Simulation summary

| crystal | symmetry | case | theory | remark | result | experimental value |
|---|---|---|---|---|---|---|
| ZrSnGeSiO8 | Imm2 | - | DFT-LDA | doubtful: the cell and its end members may not have kept one structure | enthalpy of mixing ΔH_mix from the Imm2 end members Sn2GeSiO8 and Zr2GeSiO8 12.64 meV/atom | - |
| beta-trisilicon tetranitride(0001) slab | P6_3/m, no. 176 | 7.3 Å slab | MS2 | - | calculated smallest direct gap 2.159 eV | bulk Si3N4 (γ, spinel, Fd-3m): band gap = 5.05 eV |
| SnGeSb2(11-20) slab | R3m, no. 160 | 9.7 Å slab | GGA-PBE | - | vacuum work function 4.45 eV | - |
| Ga2Al2NP3 | Pm | - | GGA-PBE | - | atomic volume 18.3 Å³ per atom | - |
| tin(IV) oxide(100) slab | I4/m, no. 87 | 16.2 Å slab | HSE06@PBE | - | ionisation energy 8.41 eV | SnO2 (rutile, P42/mnm): ionisation energy = 8.5 eV |
| RhAl3 | P4/mmm, no. 123 | - | DFT-LDA | doubtful: it includes the strain energy of another functional's geometry | formation energy -0.49 eV/atom | - |
| monoclinic InGaO3 | C2/m, no. 12 | - | r²SCAN | - | calculated smallest direct gap 2.385 eV | band gap = 3.3 eV (β-Ga2O3 type, approximate) |
| tungsten hemiboride(101) slab | I4/mcm, no. 140 | 9.0 Å slab | PET-MAD-S 1.6 (machine-learned potential) | - | γ_surf 3.53 J m⁻² | - |